Computed values

Hf6S10TeSe, freestanding sheet, in-plane strain: +2%, biaxial | PW91 | computed minimum direct band gap: 1.024 eV
GaAl3O6 in Cm, +0.8% uniaxial strain along [001] | HSE06@PBE | computed minimum direct band gap: 5.947 eV; vs experiment: GaAl3O6 (alloy, R-3c): band gap = 7.88 eV (film, XPS energy-loss onset)
CdHgSe2 (cadmium mercury selenide) in P3m1, #156, in the CdHgS2 lattice | B3PW91 | computed minimum direct band gap: 1.069 eV
Ag2TaNbO6 (silver tantalum niobium oxide) in R3, #146 | PBE0 | computed minimum direct band gap: 4.180 eV
Sc3InN4 in Cmmm | GW (G0W0@PBEsol) | computed minimum direct band gap: 1.773 eV
ε-FeSi in P213, +2.4% uniaxial strain along [001] | GW (G0W0@PBEsol) (remark: doubtful: the step to a band edge, which was taken from another method's bands, may not hold here) | computed minimum direct band gap: 0.149 eV; vs experiment: unstrained FeSi (cubic FeSi (B20), P213): smallest direct gap = 0.07 eV (single crystal, 7 K, spectroscopic ellipsometry)
Ge9Si in I-4m2, #119, under +1.12% shear between [001] and [110] | HSE06 | computed minimum direct band gap: 0.911 eV
Si3Sn in P-4m2, #115 | PBEsol (remark: doubtful: the gap is so narrow that the bands may be crossed or inverted) | computed minimum direct band gap: 0.421 eV
GaPO4 in I-4, #82 | HSE06 | computed minimum direct band gap: 7.024 eV; vs experiment: GaPO4 (P3121): band gap = 7.1 eV
HfSn3O8 (hafnium tin oxide) in C222, #21, -1.5% equibiaxial strain in (001) | PBE0@PBE | computed minimum direct band gap: 5.136 eV
LaGeAlTiO6 in F-43m, #216 | PBE | computed minimum direct band gap: 2.734 eV
CdAs2O6 in P-31m, #162, +1% equibiaxial strain in (0001) | PBEsol | computed minimum direct band gap: 2.238 eV